Simulation summary

K2Na8O5 [I4/mmm]; GGA-PBE; mean atomic volume 15.6 Å^3/atom
CaAg2Ge2 [I4/mmm]; r²SCAN; mean atomic volume 20.4 Å^3/atom [experiment: volume 20.49 Å³/atom (diffraction)]
HgCoF5 [P-1]; r2SCAN+rVV10; mean atomic volume 12.7 Å^3/atom
ScCrTe3 [Fddd]; r²SCAN; mean atomic volume 28.5 Å^3/atom